DFT (r2SCAN) run on La2Co2Ge2N (C2/m) finished: theoretical electronic band gap = 0.0 eV
DFT (r2SCAN) run on pyrite-type SnO2 (Pa-3, cubic) finished: theoretical electronic band gap = 1.6 eV; vs measured: SnO2 (P42/mnm): band gap = 3.7 eV (n-type)
hybrid DFT (HSE06) run on zinc scandium gallium oxide ZnScGaO4 (P4_122, tetragonal) finished: theoretical electronic band gap = 5.0 eV
DFT (r2SCAN) run on NaZn2Al4 intermetallic (Cmmm, orthorhombic) finished: theoretical electronic band gap = 0.0 eV
DD-r2SCANH with spin-orbit coupling run on sulvanite-type Cu3TaS4 (P-43m, cubic) finished: theoretical electronic band gap = 3.3 eV; vs measured: band gap = 2.75 eV (powder, optical measurement)
G0W0 with spin-orbit coupling run on ordered MgSe0.5S0.5 (R-3m, rhombohedral) finished: theoretical electronic band gap = 3.8 eV
hybrid DFT (HSE06) run on AgIn2AsS2 (I-4m2, tetragonal) finished: theoretical electronic band gap = 0.8 eV
hybrid DFT (HSE06) run on hafnium zirconium nitride Hf2ZrN4 (Cmcm, orthorhombic) finished: theoretical electronic band gap = 0.7 eV
TASK run on gallium titanium tantalum oxide GaTiTaO6 (P4_2nm, tetragonal) finished: theoretical electronic band gap = 2.9 eV
HSEsol run on Y2ZrO5 (P21/c) finished: theoretical electronic band gap = 5.6 eV
hybrid DFT (HSE06) run on YSc(BO3)2 (R-3, rhombohedral) finished: theoretical electronic band gap = 6.7 eV
r2SCANh run on Ba4SrO5 (I4/m) finished: theoretical electronic band gap = 3.3 eV
DFT (r2SCAN) run on Sr3Ga2O6 (R-3m) finished: theoretical electronic band gap = 3.4 eV
hybrid DFT (HSE06) run on CaGeTe2 (R-3m, rhombohedral) finished: theoretical electronic band gap = 2.1 eV
hybrid DFT (HSE06) run on zinc blende ZnPo (remark: without spin-orbit coupling) finished: theoretical electronic band gap = 0.4 eV
hybrid DFT (HSE06) run on SrAu2SiSe4 (C2221) finished: theoretical electronic band gap = 1.3 eV
DFT (r2SCAN) run on magnesium aluminum germanide MgAl2Ge2 (P-3m1, trigonal) finished: theoretical electronic band gap = 0.0 eV
DFT (r2SCAN) run on CsPO2N2H4 (P43212) finished: theoretical electronic band gap = 5.4 eV
hybrid DFT (HSE06) run on MgZnSeS (P3m1) finished: theoretical electronic band gap = 3.1 eV
HSE06+D3 run on PbGe2I6 (R-3m, rhombohedral) finished: theoretical electronic band gap = 2.4 eV
hybrid DFT (HSE06) run on ordered SnSe0.75S0.25 (Pmn2_1, orthorhombic) finished: theoretical electronic band gap = 0.6 eV; vs measured: SnSe0.75S0.25 (alloy, Pnma): band gap = 0.94 eV (300 K)
hybrid DFT (HSE06) run on tetragonal Ba2YTaO6 finished: theoretical electronic band gap = 5.1 eV; vs measured: Ba2YTaO6 (Fm-3m): band gap = 4.6 eV (powder, diffuse reflectance)
hybrid DFT (HSE06) run on copper tantalum oxide CuTaO3 (C2/m, monoclinic) finished: theoretical electronic band gap = 3.0 eV; vs measured: CuTaO3 (R-3c): band gap = 2.23 eV (powder, diffuse reflectance)
hybrid DFT (HSE06) run on Cu2CdSiSe4 (P-42m, tetragonal) finished: theoretical electronic band gap = 1.2 eV
hybrid DFT (HSE06) run on calcium niobium oxide Ca2Nb2O7 (P-1, triclinic) finished: theoretical electronic band gap = 5.6 eV; vs measured: Ca2Nb2O7 (phase not stated): band gap = 4.3 eV (powder)
hybrid DFT (HSE06) run on thallium praseodymium telluride TlPrTe2 (R-3m, rhombohedral) (remark: 4f levels left out) finished: theoretical electronic band gap = 1.1 eV
hybrid DFT (HSE06) run on Al2SiTe (I-42d, tetragonal) finished: theoretical electronic band gap = 1.6 eV
r2SCAN+rVV10 run on ordered AgIn0.5Al0.5Te2 (I-4, tetragonal) finished: theoretical electronic band gap = 1.1 eV
r2SCANh run on zinc oxide ZnO finished: theoretical electronic band gap = 2.1 eV; vs measured: band gap = 3.37 eV (wurtzite)
DFT-PBEsol run on DyCoSn intermetallic (Pnma, orthorhombic) (remark: 4f levels left out) finished: theoretical electronic band gap = 0.0 eV
r2SCAN+rVV10 run on MgZn4Se5 (I-4) finished: theoretical electronic band gap = 2.1 eV
hybrid DFT (HSE06) run on sodium copper oxide Na3CuO2 (P4_2/mnm, tetragonal) finished: theoretical electronic band gap = 3.0 eV